TiPt8 (I4/mmm): calculated and measured properties

Lattice constant a. Experiment gives 8.312 Å (diffraction). Calculations give 8.296 Å with DFT (PBEsol), 8.409 Å with DFT (PBE) and 8.351 Å with DFT (r2SCAN).

Volume. In the lab it is 14.96 Å³/atom (diffraction). Calculations give 14.98 Å³/atom with r2SCAN+rVV10, 14.87 Å³/atom with PET-OMAD-S (machine-learned potential), 16.83 Å³/atom with GFN1-xTB (tight binding), 15.23 Å³/atom with EAM (force field), 15.16 Å³/atom with MEAM (force field), 15.54 Å³/atom with SevenNet-0 (machine-learned potential), 15.52 Å³/atom with r2SCAN-L, 15.14 Å³/atom with r2SCAN+SOC, 15.48 Å³/atom with DFT (PBE), 14.89 Å³/atom with DFT (PBEsol), 15.23 Å³/atom with PET-MAD-S 1.6 (machine-learned potential), 15 Å³/atom with hybrid DFT (HSE06), 15.15 Å³/atom with DFT (r2SCAN) and 15.45 Å³/atom with PET-OMat-S (machine-learned potential).

Lattice constant c. In the lab it is 3.897 Å (diffraction). Calculations give 3.942 Å with DFT (PBE), 3.892 Å with DFT (PBEsol) and 3.912 Å with DFT (r2SCAN).